{"compound": "Hf2Ti3MoN6", "space_group": "#8", "method": "SevenNet-0 (machine-learned potential)", "lowest optical phonon at the zone centre (negative if imaginary) [cm⁻¹]": 80.67}
{"compound": "NiTi2", "space_group": "#225", "method": "MACE-MPA-0 (machine-learned potential)", "formation energy [eV/atom]": 0.03, "expt.": "NiTi2 (Fd-3m): formation enthalpy = -75.9 kJ/mol (solution calorimetry in liquid Al)"}
{"compound": "ScTaCl8", "space_group": "#3", "method": "PBE+D3(BJ)", "static dielectric constant": 6.5}
{"compound": "HfZrO4", "space_group": "#88", "system": "-0.5% uniaxial strain along [001]", "method": "DFT-PBE", "volume [Å³/atom]": 11.3}
{"compound": "Pb2SSe", "space_group": "#166", "method": "DFT-PBEsol", "volume [Å³/atom]": 27.0}
{"compound": "SnZnSeTe", "space_group": "Pm", "system": "-1% biaxial strain in the (001) plane", "method": "DFT-r2SCAN", "longest distance from Zn to its first shell of neighbours [Å]": 2.577}
{"compound": "Nb2WMo2", "space_group": "#139", "method": "PET-OMat-S (machine-learned potential)", "volume [Å³/atom]": 16.8}
{"compound": "Ti6NbN7", "space_group": "R-3m", "system": "at 6 GPa", "method": "DFT-r2SCAN", "volume [Å³/atom]": 9.5}
{"compound": "AgCu2Al2", "space_group": "#160", "method": "SevenNet-l3i5 (machine-learned potential)", "shear modulus (Hill average) [GPa]": 33.42, "Young's modulus (Hill average) [GPa]": 91.36, "elastic constant C11 [GPa]": 152.8, "elastic constant C12 [GPa]": 87.20, "elastic constant C13 [GPa]": 93.12, "elastic constant C33 [GPa]": 182.5}
{"compound": "In3GaSe4", "space_group": "#65", "system": "+3% uniaxial strain along [001]", "method": "DFT (LDA)", "density of states within about 0.2 eV of the Fermi level [states/eV per atom]": 0.388}
{"compound": "GeSb", "space_group": "Fm-3m", "system": "+1% biaxial strain in the (001) plane", "method": "PET-OMAD-S (machine-learned potential)", "volume [Å³/atom]": 23.9}
{"compound": "HfTaTi2O8", "space_group": "#65", "method": "DFT-PBEsol", "density [g/cm³]": 7.124, "mean distance to the nearest neighbour [Å]": 1.994, "lattice constant a [Å]": 6.636, "lattice constant b [Å]": 6.679, "lattice constant c [Å]": 6.133, "mean distance from the Ta site to its 6 nearest neighbours [Å]": 1.994}